Computed values

SiC (Cc) by LDA => atomic volume 10.5 Å^3/atom [measured: SiC (24-layer polytype, R3m): volume 10.37 Å³/atom (diffraction)]
brizziite (NaSbO3), (0001) in-plane biaxial strain of +1%, no out-of-plane cell relaxation by PBEsol (remark: doubtful) => m_h* (harmonic average over directions) 4.601 m0
Ga3Al2P2As3 (R3m) by PBE => ΔH_f -0.45 eV atom⁻¹
TiSSe (P-3m1) by PBE+D3(BJ) => compression modulus 45 GPa
PdNi2 (P-3m1) by PBEsol => c13 134.3 GPa, c33 368.0 GPa, c44 82.05 GPa, ν_VRH 0.317, longitudinal sound speed in the polycrystalline material 5.651 km s⁻¹, isotropic aggregate V_S 2.924 km s⁻¹
InBSb2 (P3m1) by LDA (remark: without LO-TO splitting) => maximum zone-center phonon frequency (no LO-TO splitting) 521 cm^-1
Ge5Si (Imm2), -2% uniaxial strain parallel to [100] by PET-MAD-S 1.6 (machine-learned potential) => atomic volume 22.2 Å^3/atom
MnVSi2 (P21) by PBEsol => ΔH_f -0.52 eV atom⁻¹